Calculated properties

DFT (r2SCAN) run on Hf3P2S3 (P-62m) (remark: doubtful: it includes the strain energy of another functional's geometry) finished: ΔEf = -1.30 eV per atom
DFT (PBE) run on Cu4SnP10 (R3m) finished: ΔEf = -0.15 eV per atom
rev-vdW-DF2 run on Mo2S3Se (Pmc21) finished: ΔEf = -0.94 eV per atom
SevenNet-0 (machine-learned potential) run on Sr2SnPbO6 (P4/mmm) finished: ΔEf = -1.92 eV per atom
DFT (PBE) run on anatase-type ZrO2 (I41/amd) (remark: doubtful: it includes the strain energy of another functional's geometry) finished: ΔEf = -3.41 eV per atom; vs expt.: ZrO2 (P21/c): formation enthalpy -1101 kJ/mol (at 298.15 K)
DFT (r2SCAN) run on Mn3Ge (P63/mmc) (remark: doubtful: it includes the strain energy of another functional's geometry) finished: ΔEf = 0.05 eV per atom
PET-OMat-S (machine-learned potential) run on ScAuC2 (P4/nmm) finished: ΔEf = 0.25 eV per atom
DFT (PBEsol) run on Tl2PdCl4 (P4/mmm) finished: ΔEf = -0.82 eV per atom
rev-vdW-DF2 run on CdZnSSe (Amm2) finished: ΔEf = -0.39 eV per atom
LAK run on PtPd2NiGe2 (P-4m2) finished: ΔEf = -0.43 eV per atom
DFT (r2SCAN) run on ZrSSe (P3m1) (remark: doubtful: it includes the strain energy of another functional's geometry) finished: ΔEf = -1.69 eV per atom
DFT (PBEsol) run on TiTe (F-43m) finished: ΔEf = -0.07 eV per atom
DFT (r2SCAN) run on TaNbO5 (P21/m) (remark: doubtful: it includes the strain energy of another functional's geometry) finished: ΔEf = -2.98 eV per atom
rVV10 run on Ir4SiGe (P-6m2) (remark: doubtful: it includes the strain energy of another functional's geometry) finished: ΔEf = -0.03 eV per atom
DFT (PBEsol) run on RhCoAl2 (Fm-3m) finished: ΔEf = -0.81 eV per atom
DFT (PBE) run on TmMn2C2 (Fddd) finished: ΔEf = -0.30 eV per atom
DFT (PBEsol) run on Al3As2Sb (P3m1) finished: ΔEf = -0.32 eV per atom
MACE-MPA-0 (machine-learned potential) run on ZnTiPt2 (Fm-3m) finished: ΔEf = -0.75 eV per atom
DFT (PBEsol) run on Sn2GeSi5 (P3m1) finished: ΔEf = 0.13 eV per atom
DFT (PBEsol) run on In3Ga2AlAs6 (P-4m2) finished: ΔEf = -0.26 eV per atom
vdW-DF-cx run on GeSnS2 (Pma2) (remark: doubtful: it includes the strain energy of another functional's geometry) finished: ΔEf = -0.50 eV per atom
r²SCAN+rVV10 run on CSi11 (C2) finished: ΔEf = 0.07 eV per atom
DFT (r2SCAN) run on HfWN (Cm) finished: ΔEf = -0.89 eV per atom
rSCAN run on Pb4Se3S (Pm-3m) finished: ΔEf = -0.67 eV per atom
SCAN run on Ge2Ga2S5 (P-3m1) (remark: doubtful: it includes the strain energy of another functional's geometry) finished: ΔEf = -0.45 eV per atom
DFT (r2SCAN) run on ZrHfSi2 (Pmmm) (remark: doubtful: it includes the strain energy of another functional's geometry) finished: ΔEf = -0.49 eV per atom
MACE-MPA-0 (machine-learned potential) run on Al4P3As (I-42m) finished: ΔEf = -0.60 eV per atom
MACE-MPA-0 (machine-learned potential) run on Sn3CdO4 (Cm) (remark: doubtful: it includes the strain energy of another functional's geometry) finished: ΔEf = -1.23 eV per atom
DFT (PBEsol) run on SrZrC4 (C2/m) finished: ΔEf = 0.02 eV per atom
DFT (LDA) run on LuScO3 (P3m1) finished: ΔEf = -3.98 eV per atom
PET-MAD-S 1.6 (machine-learned potential) run on Nb2WMo (Cmm2) finished: ΔEf = -0.03 eV per atom
revPBE run on Cs2PtAuO6 (Fm-3m) (remark: doubtful: it includes the strain energy of another functional's geometry) finished: ΔEf = -0.10 eV per atom